Computed values

Crystal; Space group; System; Theory; Remark; Result; experimental value
Ir3Te5Se; Cm; -; PET-OMat-S (machine-learned potential); -; ΔE_f -0.29 eV per atom; -
HfZrTi2O8; I-4m2; -; PW91; doubtful: it includes the strain energy of another functional's geometry; ΔE_f -3.22 eV per atom; -
HfAg4Se2S2; P-42_1m; -; DFT-PBEsol; -; "density 6.577 g cm⁻³; average nearest-neighbor distance 2.502 Å; lattice constant a 6.056 Å; lattice parameter c 11.46 Å; mean bond length between the Hf site and its 4 nearest neighbours 2.478 Å"; -
Tl2Ba; P6_3/mmc; +1.5% biaxial strain in the (0001) plane, other dimensions held; DFT-PBE; doubtful; electronic density of states near the Fermi level (within about 0.2 eV) 0.194 states/eV per atom; -
CuSe; F-43m; -; DFT (LDA); -; volume 19.5 Å^3/atom; CuSe (P63/mmc): volume = 19.31 Å³/atom (diffraction)
ScInN2; P3m1; -; DFT-PBE; -; m_e* 0.20 mₑ; -
ZrS3; P21/m; +2% biaxial strain in the (001) plane, other dimensions held; MACE-MPA-0+D3(BJ) (machine-learned potential); -; minimum optical phonon frequency ω_min at the Γ point (imaginary modes negative) 56.16 cm⁻¹; -
cadmoselite (CdSe); -; -; LAK; -; energy difference ΔE with respect to the zincblende phase 0.55 meV/atom; -
GaAlAsSb; P3m1; -; DFT-PBE; -; θ_D from elastic constants 297.7 K; -
Ti2SrBaO6; Amm2; +3.6% shear strain between [010] and [001]; DFT-HSE06; -; calculated E_g 3.40 eV; Ba0.5Sr0.5TiO3 (alloy, Pm-3m): optical gap = 3.05 eV (film, spin-coated at 5500 rpm on Si, annealed at 850 C, Tauc plot from reflectance)
CdZnCl4; -; sheet, +2% biaxial strain in its plane; DFT-PBE; -; "E_strain 3.515 meV/atom; mean normal membrane stress (tension positive) 0.878 N/m"; -
AlAgNiRu; F-43m; -; DFT-PBE; -; volume 14.1 Å^3/atom; -
SnZr2SrBa2O9; P3m1; +2% biaxial strain in the (0001) plane; MACE-MPA-0 (machine-learned potential); -; "E_strain 9.829 meV/atom; mean in-plane stress (negative in compression) 5.171 GPa"; -
CsCl-type RuSc; -; -; DFT-PBE; -; "electronic density of states near the Fermi level (within about 0.2 eV) 0.942 states/eV per atom; ⟨v_F⟩ 5.119 10⁵ m/s"; -
PbC; P-6m2; -; PET-MAD-S 1.6 (machine-learned potential); -; ΔE_f 1.96 eV per atom; -
Al4PAs2Sb; P3m1; -; revPBE+D3(BJ); doubtful: it includes the strain energy of another functional's geometry; ΔE_f -0.25 eV per atom; -
SnGeSSe; P3m1; -; DFT (LDA); -; "elastic modulus C44 18.38 GPa; Poisson's ratio (Voigt–Reuss–Hill average) 0.282; longitudinal sound velocity v_l (polycrystalline) 3.186 km s⁻¹; speed of sound (shear waves, polycrystal) 1.754 km s⁻¹; θ_D from elastic constants 203.3 K"; -
AlIn2N3; P-3m1; -; MACE-MPA-0 (machine-learned potential); -; volume 11.5 Å^3/atom; -
TiWTaN3; Cm; +0.5% uniaxial strain along [010]; DFT-PBE; -; calculated E_g 0.00 eV; -
Mo4WZrN6; P3m1; +3% uniaxial strain along [1-100]; DFT-r2SCAN; -; volume 10.5 Å^3/atom; -
Hf2ZnO5; Cmcm; -; SevenNet-l3i5 (machine-learned potential); -; "G_Hill 53.61 GPa; Hill Young's modulus E_H 143.8 GPa; Poisson's ratio (Voigt–Reuss–Hill average) 0.341; longitudinal sound velocity v_l (polycrystalline) 5.388 km s⁻¹; speed of sound (shear waves, polycrystal) 2.649 km s⁻¹; θ_D from elastic constants 370.6 K"; -
ZrSnS2Se2; P2/m; +3% biaxial strain in the (100) plane; PBE+D3(BJ); -; "lattice constant a 5.733 Å; unit-cell edge length b 3.808 Å; lattice parameter c 6.676 Å; density 4.925 g cm⁻³; average nearest-neighbor distance 2.640 Å; distance from selenium to the closest atom in its first coordination shell 2.703 Å"; -
alpha-quartz SiO2; P3221; -; WC; without LO-TO splitting; highest Γ-point phonon frequency 1093 cm⁻¹; highest zone-centre phonon = 1157 cm⁻¹ (1.5 K, infrared reflectivity fit)
HfTiS4; P-3m1; +1% biaxial strain in the (0001) plane; optB88-vdW; -; volume 21.2 Å^3/atom; -